DFT results

According to PET-OMAD-S (machine-learned potential), Na₄KCs₃Se₄ (P4̄3m) has a mean atomic volume of 36.9 A^3/atom. At the PET-OMat-S (machine-learned potential) level, TiNiSi2 (Pmmn) shows a mean atomic volume of 13.6 A^3/atom. According to RPBE, GaInPAs (Pmn2₁) has a mean atomic volume of 25.8 A^3/atom. At the LDA level, Cd₂ZnCaO₄ (P4̄2m) shows a mean atomic volume of 14.7 A^3/atom. According to r2SCAN, AlGa₂In₃P₆ (C2) has a mean atomic volume of 22.9 A^3/atom. At the PET-MAD-S 1.6+D3(BJ) (machine-learned potential) level, InGaAsSb (R3m) shows a mean atomic volume of 28.2 A^3/atom. According to EAM (force field), W₇Ti (Cmmm) has a mean atomic volume of 16.1 A^3/atom. According to PET-OMat-S (machine-learned potential), zinc blende GaN has a mean atomic volume of 11.8 A^3/atom. In the lab, GaN (P63mc) shows a volume of 11.52 Å³/atom (diffraction). At the PET-OMat-S (machine-learned potential) level, NiIrCoRuSi₈ (P2/m) shows a mean atomic volume of 14.3 A^3/atom. According to PBE, Zr₃HfO₈ (I4̄2m) has a mean atomic volume of 11.5 A^3/atom. At the PET-OMat-S (machine-learned potential) level, In₂Zn (I4/mcm) shows a mean atomic volume of 23.2 A^3/atom. At the r2SCAN level, WMoS3O (Amm2) shows a mean atomic volume of 16.3 A^3/atom. At the PBE level, SnSiO₄ (P4̄2₁m) shows a mean atomic volume of 10.2 A^3/atom. At the SevenNet-0 (machine-learned potential) level, CaSnSiO5 (C2/c) shows a mean atomic volume of 12.7 A^3/atom. Measurements on it find a volume of 12.16 Å³/atom (diffraction). At the PBEsol level, SnGeSi4 (P-1) shows a mean atomic volume of 22.5 A^3/atom. At the PBE level, BaZrAl4Ge4 (P2/m) shows a mean atomic volume of 22.0 A^3/atom. At the PBE level, YScLaSbO₆ (R3) shows a mean atomic volume of 15.0 A^3/atom. According to MACE-MPA-0 (machine-learned potential), VHfO₄ (I4₁md) has a mean atomic volume of 11.6 A^3/atom. According to SevenNet-0 (machine-learned potential), GaIn₄As₅ (Imm2) has a mean atomic volume of 28.4 A^3/atom. According to r2SCAN, TiGeSi (C2/c) has a mean atomic volume of 14.9 A^3/atom. At the PBEsol level, LiC6 (P6/mmm) shows a mean atomic volume of 8.3 A^3/atom. At the PET-OMat-S (machine-learned potential) level, MoRu (R3̄m) shows a mean atomic volume of 14.8 A^3/atom. According to optB88-vdW, ScBi₂SbS₃Te₃ (Cm) has a mean atomic volume of 30.0 A^3/atom. According to vdW-DF, Li₄GeO₄ (Cmcm) has a mean atomic volume of 10.5 A^3/atom. Experiment gives Li4GeO4 (Cmcm) a volume of 9.60 Å³/atom (diffraction). According to PBE, InGa4Sb5 (R3m) has a mean atomic volume of 31.3 A^3/atom. At the PBEsol level, ScLa₃O₆ (R3) shows a mean atomic volume of 15.4 A^3/atom. According to PET-OMat-S (machine-learned potential), Co2NiSi6 (P-3m1) has a mean atomic volume of 12.9 A^3/atom. At the MACE-MPA-0 (machine-learned potential) level, MoW₄ (R3̄m) shows a mean atomic volume of 16.0 A^3/atom. According to Stillinger-Weber (force field), CdZn3S3Te (Cm) has a mean atomic volume of 23.3 A^3/atom. According to r2SCAN, matlockite-type SrFBr has a mean atomic volume of 22.0 A^3/atom. At the LDA level, Ge₅C₃ (P4̄3m) shows a mean atomic volume of 13.7 A^3/atom. At the PET-OMat-S (machine-learned potential) level, NiCuAl2 (P4/mmm) shows a mean atomic volume of 12.6 A^3/atom.